tetragonal ordered Ir3Si0.5Ge0.5 (I-42m)
functional: r²SCAN
N(E) within ~0.4 eV of E_F: 0.556 states/eV per atom
maximum phonon frequency at Γ (simulation cell): 417.4 cm^-1
ΔE_mix vs. I4/mcm Ir3Si and I4/mcm Ir3Ge: 2.836 meV atom⁻¹

monoclinic ordered Ta5Mo0.5W0.5 (C2/m), +1.5% equibiaxial strain in (001), other strain components zero
functional: LDA
N(E) within ~0.4 eV of E_F: 1.174 states/eV per atom

La6Sb2Bi3As (C2)
functional: v2-sregTM
N(E) within ~0.4 eV of E_F: 0.177 states/eV per atom

orthorhombic CrMoNb (Imma)
functional: PBEsol
N(E) within ~0.4 eV of E_F: 1.142 states/eV per atom
shear modulus (VRH average): 47.82 GPa
Young's modulus (Voigt–Reuss–Hill average): 134.5 GPa
maximum phonon frequency at Γ (simulation cell): 388.5 cm^-1
ΔE_mix vs. Fd-3m NbCr2 and Fd-3m NbMo2: 28.21 meV atom⁻¹
Poisson's ratio from the Hill-averaged bulk and shear moduli: 0.406

monoclinic NbS4Sn (C2/m)
functional: r²SCAN
N(E) within ~0.4 eV of E_F: 0.350 states/eV per atom

hexagonal Al3NiTa2 (P6_3/mmc)
functional: PBEsol
N(E) within ~0.4 eV of E_F: 0.448 states/eV per atom
shear modulus (VRH average): 125.3 GPa
Young's modulus (Voigt–Reuss–Hill average): 305.1 GPa
C11: 340.4 GPa
C12: 81.15 GPa
C13: 104.0 GPa

monoclinic Nb3S8Se (C2/m)
functional: HSE06+D3(BJ)
N(E) within ~0.4 eV of E_F: 0.344 states/eV per atom

Ca6MgCd3In2 (I4mm)
functional: r²SCAN
N(E) within ~0.4 eV of E_F: 0.561 states/eV per atom
maximum phonon frequency at Γ (simulation cell): 209.1 cm^-1

monoclinic ordered Sr0.5Ca1.5Pt2Ga (C2)
functional: HISS
N(E) within ~0.4 eV of E_F: 0.325 states/eV per atom
ΔE_mix vs. Immm Ca2Pt2Ga and Immm Sr2Pt2Ga: 6.921 meV atom⁻¹

tetragonal MnSb2 (I4/mcm)
functional: rev-vdW-DF2
N(E) within ~0.4 eV of E_F: 0.641 states/eV per atom
near-E_F spin polarization: -6.96 %
maximum local spin moment: 2.865 μB
experimental value: MnSb2 (Pnnm): ordered moment = 2.7 μB (for Mn, 4 K, powder neutron diffraction)

In3N2P (P3m1), +3% uniaxial strain along [11-20]
functional: r²SCAN
N(E) within ~0.4 eV of E_F: 0.063 states/eV per atom
energy relative to the unstrained structure: 5.575 meV atom⁻¹
uniaxial stress (+ tensile, − compressive): 3.267 GPa

tetragonal ordered Sc2Hf0.5Ti0.5In3 (I4/mmm), (001) plane strained biaxially by +0.75%
functional: HSE06
N(E) within ~0.4 eV of E_F: 0.411 states/eV per atom
near-E_F spin polarization: 42.21 %
maximum local spin moment: 1.317 μB

CoNiAl4 (P4/mmm)
functional: PBEsol
N(E) within ~0.4 eV of E_F: 0.551 states/eV per atom
maximum phonon frequency at Γ (simulation cell): 334.8 cm^-1

orthorhombic NiSn4 (Fmmm)
functional: HSE12s
N(E) within ~0.4 eV of E_F: 0.366 states/eV per atom

MgCd2Sc6Zn3 (Cmmm)
functional: HSE06
N(E) within ~0.4 eV of E_F: 0.583 states/eV per atom
ΔE_mix vs. P4/mmm MgSc2Zn and P4/mmm CdSc2Zn: -3.998 meV atom⁻¹

Co4PdPt3 (I4/mmm)
functional: r²SCAN
N(E) within ~0.4 eV of E_F: 0.831 states/eV per atom
near-E_F spin polarization: -65.26 %
maximum phonon frequency at Γ (simulation cell): 246.4 cm^-1
maximum local spin moment: 2.192 μB

Ti5TaN6 (P-3m1)
functional: AM05
N(E) within ~0.4 eV of E_F: 0.425 states/eV per atom

monoclinic CaYZn (Cm)
functional: HISS+SOC
N(E) within ~0.4 eV of E_F: 0.654 states/eV per atom

cubic Mn (Fm-3m)
functional: LDA
N(E) within ~0.4 eV of E_F: 1.419 states/eV per atom
shear modulus (VRH average): 149.2 GPa
Young's modulus (Voigt–Reuss–Hill average): 389.4 GPa
C11: 464.0 GPa
C12: 268.3 GPa
C44: 197.9 GPa
experimental value: Mn (α, I-43m): shear modulus = 79.5 GPa, Young's modulus = 198 GPa (298 K)

monoclinic BaCu2Mg (C2/m)
functional: r2SCAN+SOC
N(E) within ~0.4 eV of E_F: 0.505 states/eV per atom

tetragonal ordered Ca4Sn0.5Ge0.5P (I4/mmm), under 1 GPa pressure
functional: PBEsol
N(E) within ~0.4 eV of E_F: 0.388 states/eV per atom

orthorhombic MgSc2Ti (Cmmm)
functional: HISS+SOC
N(E) within ~0.4 eV of E_F: 0.609 states/eV per atom

orthorhombic C2Co3Cr2FeGa2 (Fmmm)
functional: r²SCAN
N(E) within ~0.4 eV of E_F: 0.521 states/eV per atom
near-E_F spin polarization: -29.54 %
maximum phonon frequency at Γ (simulation cell): 710.6 cm^-1
maximum local spin moment: 1.978 μB
ΔE_mix vs. P4/mmm CrCo2GaC and P4/mmm CrFe2GaC: -6.379 meV atom⁻¹

orthorhombic Pt2Ta3 (Fmmm)
functional: OFR2
N(E) within ~0.4 eV of E_F: 0.761 states/eV per atom

triclinic S4TaW (P1)
functional: r2SCAN+D3(BJ)
N(E) within ~0.4 eV of E_F: 0.398 states/eV per atom

BaSrLa2Ag8 (Immm)
functional: r2SCAN+SOC
N(E) within ~0.4 eV of E_F: 0.615 states/eV per atom

orthorhombic ordered LaZnAl2Si0.5Ge0.5 (Amm2)
functional: PBEsol
N(E) within ~0.4 eV of E_F: 0.453 states/eV per atom
shear modulus (VRH average): 41.36 GPa
Young's modulus (Voigt–Reuss–Hill average): 106.7 GPa
maximum phonon frequency at Γ (simulation cell): 335.0 cm^-1
ΔE_mix vs. I4mm LaZnAl2Si and I4mm LaZnAl2Ge: -0.036 meV atom⁻¹
Poisson's ratio from the Hill-averaged bulk and shear moduli: 0.290

triclinic ordered MoOI3.5Br0.5 (P1)
functional: r2SCAN+rVV10
remark: doubtful: this method may have relaxed the cell to another structure than the given one
N(E) within ~0.4 eV of E_F: 0.452 states/eV per atom
shear modulus (VRH average): 7.90 GPa
Young's modulus (Voigt–Reuss–Hill average): 20.92 GPa

Hf4Te3Se (I4mm)
functional: rVV10
N(E) within ~0.4 eV of E_F: 0.686 states/eV per atom
shear modulus (VRH average): 30.63 GPa
Young's modulus (Voigt–Reuss–Hill average): 75.89 GPa
maximum phonon frequency at Γ (simulation cell): 167.9 cm^-1
ΔE_mix vs. P4/nmm HfTe and P4/nmm HfSe: 10.21 meV atom⁻¹
Poisson's ratio from the Hill-averaged bulk and shear moduli: 0.239

orthorhombic AgGa3Sc2 (Pmm2)
functional: AM05
N(E) within ~0.4 eV of E_F: 0.548 states/eV per atom

AlIn5As6 (P-31m)
functional: PBEsol
N(E) within ~0.4 eV of E_F: 0.417 states/eV per atom
maximum phonon frequency at Γ (simulation cell): 212.7 cm^-1
ΔE_mix vs. P63/mmc AlAs and P63/mmc InAs: 20.67 meV atom⁻¹

B5N3AsP (Amm2)
functional: HSE06
N(E) within ~0.4 eV of E_F: 0.097 states/eV per atom